| formula | symmetry | case | theory | remark | result | experimental value |
|---|---|---|---|---|---|---|
| hexagonal InYO3 | P6_3cm | Bi_{In} center, 1 in 6 | B3PW91 | - | theoretical largest energy gap near the Fermi level 3.316 eV; theoretical E_gap (HOMO-LUMO) 3.316 eV | undoped InYO3 (P63cm): band gap 3.8 eV (powder, diffuse reflectance edge) |
| ordered Cd0.25Zn0.75Te | P-4m2 | Cd_{Te}⁰ center (next to 4 Zn), 32-atom cell | DFT-HSE06 | - | theoretical largest energy gap near the Fermi level 1.033 eV; theoretical E_gap (HOMO-LUMO) 0.000 eV | - |
| ordered AlAs0.75Sb0.25 | I-42m | P_{As} center (site 1 of 2), 1 in 15 | DSH | - | theoretical largest energy gap near the Fermi level 1.835 eV; theoretical E_gap (HOMO-LUMO) 1.835 eV | - |
| SiSn | I-4 | - | DFT-HSE06 | - | theoretical largest energy gap near the Fermi level 0.992 eV; theoretical E_gap (HOMO-LUMO) 0.992 eV | - |
| K3HWOS4 | Pmn2_1 | P_{S} center (site 2 of 3), 1 in 16 | PBE0 | - | theoretical largest energy gap near the Fermi level 2.341 eV; theoretical E_gap (HOMO-LUMO) 2.341 eV; M_tot per cell 1 μ_B; maximum local spin moment 0.114 μ_B | - |
| LaCuO2 | P63/mmc | - | DD-RSH-CAM | - | theoretical largest energy gap near the Fermi level 4.741 eV; theoretical E_gap (HOMO-LUMO) 4.741 eV | - |
| V2Bi4O11 | P-1 | Mg_{Bi} center (site 2 of 2), 1 in 8 | DD-RSH-CAM | - | theoretical largest energy gap near the Fermi level 2.120 eV; theoretical E_gap (HOMO-LUMO) 1.889 eV; M_tot per cell 1 μ_B; maximum local spin moment 0.200 μ_B | - |
| ordered In0.2Al0.8P0.8As0.2 | R3m | - | r2SCAN+D3(BJ)-ATM | - | theoretical largest energy gap near the Fermi level 1.524 eV; theoretical E_gap (HOMO-LUMO) 1.524 eV | - |
| HgCd2S2Se | I-4m2 | Se_{S}⁰ center, 30-atom cell | PBEsol0 | - | theoretical largest energy gap near the Fermi level 1.911 eV; theoretical E_gap (HOMO-LUMO) 1.911 eV | - |
| Al4Ga2InN7 | R3m | - | DSH | - | theoretical largest energy gap near the Fermi level 3.068 eV; theoretical E_gap (HOMO-LUMO) 3.068 eV | - |
| AsSBr | P2_1/m | Zn_{As} center, 1 in 8 | r2SCAN+D3(BJ)-ATM | - | theoretical largest energy gap near the Fermi level 1.632 eV; theoretical E_gap (HOMO-LUMO) 0.000 eV | undoped AsSBr (phase not stated): optical gap 2.67 eV (absorption edge) |
| Pt4Zr2HfSb4 | Fmm2 | - | DFT-HSE06 | - | theoretical largest energy gap near the Fermi level 1.356 eV; theoretical E_gap (HOMO-LUMO) 1.356 eV | - |
| CsNa2TaS4 | I-42m | Pb substituting for Na, 1 in 8 | RS-DDH | - | theoretical largest energy gap near the Fermi level 2.093 eV; theoretical E_gap (HOMO-LUMO) 1.968 eV; M_tot per cell 1 μ_B; maximum local spin moment 0.315 μ_B | - |
| ordered W0.25Mo0.75Se1.5Te0.5 | Cm | - | DFT (LDA) | - | theoretical largest energy gap near the Fermi level 0.706 eV; theoretical E_gap (HOMO-LUMO) 0.706 eV | - |
| hexagonal LaPO4 | - | - | HISS | - | theoretical largest energy gap near the Fermi level 7.911 eV; theoretical E_gap (HOMO-LUMO) 7.911 eV | LaPO4 (P21/c): band gap 8.7 eV |
| triclinic double perovskite MoMgSr2O6 | - | Se_{O} center (site 1 of 3), 1 in 18 | DFT-PBEsol | - | theoretical largest energy gap near the Fermi level 1.510 eV; theoretical E_gap (HOMO-LUMO) 1.510 eV | undoped MoMgSr2O6 (P-1): optical gap 2.7 eV (at room temperature, from the onset of optical absorption) |
| tetragonal zircon VBiO4 | I4_1/amd | Hf_{V} center, 25% Hf | DFT-r2SCAN | - | theoretical largest energy gap near the Fermi level 2.392 eV; theoretical E_gap (HOMO-LUMO) 0.000 eV | - |
| KLaGeSe4 | P21 | neutral Se vacancy (site 1 of 4), 28-atom cell | mBEEF | - | theoretical largest energy gap near the Fermi level 2.091 eV; theoretical E_gap (HOMO-LUMO) 2.091 eV | - |
| Sr2H2BrI | P4mm | Te_{Br} center, 1 in 4 | DFT-r2SCAN | - | theoretical largest energy gap near the Fermi level 2.614 eV; theoretical E_gap (HOMO-LUMO) 0.408 eV | - |
| CuBC4N4 | P-43m | P substituting for N, 1 in 16 | DFT-HSE06 | - | theoretical largest energy gap near the Fermi level 4.082 eV; theoretical E_gap (HOMO-LUMO) 4.082 eV | - |
| Sr2SnO4 | P42/ncm | Ir substituting for Sr, 1 in 8 | DFT-HSE06 | doubtful | theoretical largest energy gap near the Fermi level 1.855 eV | undoped Sr2SnO4 (Cmce): optical gap 4.6 eV (roughly, at an unstated temperature, by optical absorption) |
| SnCa2O4 | Pbam | Mn_{Ca} center, 1 in 8 | r2SCAN+rVV10 | - | theoretical largest energy gap near the Fermi level 1.844 eV; theoretical E_gap (HOMO-LUMO) 1.844 eV | undoped SnCa2O4 (Pbam): band gap 5.05 eV |
| Ga2NiO4 | Imma | - | HISS | not the ground state | theoretical largest energy gap near the Fermi level 4.347 eV; theoretical E_gap (HOMO-LUMO) 4.347 eV; maximum local spin moment 1.752 μ_B | Ga2NiO4 (alloy, Fd-3m): band gap 3.8 eV (film, spectroscopic ellipsometry) |
| chalcopyrite GaCuSe2 | - | C_{Se} center, 1 in 20 | DFT-r2SCAN | - | theoretical largest energy gap near the Fermi level 0.658 eV; theoretical E_gap (HOMO-LUMO) 0.000 eV | undoped GaCuSe2 (chalcopyrite, I-42d): band gap 1.7 eV |
| ordered In0.5Ga0.5Se0.5Te0.5 | - | 2D sheet | DFT-PBEsol | - | theoretical largest energy gap near the Fermi level 0.435 eV; theoretical E_gap (HOMO-LUMO) 0.435 eV | - |
| TaTlF6 | R-3 | - | DFT-HSE06 | - | theoretical largest energy gap near the Fermi level 5.949 eV; theoretical E_gap (HOMO-LUMO) 5.949 eV | - |
| ordered Mg0.375Cd0.375Zn0.25O | C2/m | Cd_{Zn}⁰ center, 32-atom cell | HISS | - | theoretical largest energy gap near the Fermi level 3.559 eV; theoretical E_gap (HOMO-LUMO) 3.559 eV | - |
| Ti2Si5C7 | R3m | N_{C} center (site 6 of 7), 14.3% N | DFT-HSE06 | doubtful: the run may have ended in a false, metastable or unconverged electronic or spin state | theoretical largest energy gap near the Fermi level 0.754 eV; M_tot per cell 0.125 μ_B; maximum local spin moment 0.126 μ_B | - |
| Cd5Hg2S6Se | Imm2 | neutral Cd vacancy (site 3 of 5), 28-atom cell | DFT-HSE06 | doubtful: the moment doesn't fit the electron count, so bands are partly filled on this k-mesh | theoretical largest energy gap near the Fermi level 0.638 eV; theoretical E_gap (HOMO-LUMO) 0.000 eV; M_tot per cell 1.25 μ_B; maximum local spin moment 0.325 μ_B | - |
| Bi2Se3O10 | C2/c | - | DFT-HSE06 | - | theoretical largest energy gap near the Fermi level 5.001 eV; theoretical E_gap (HOMO-LUMO) 5.001 eV | - |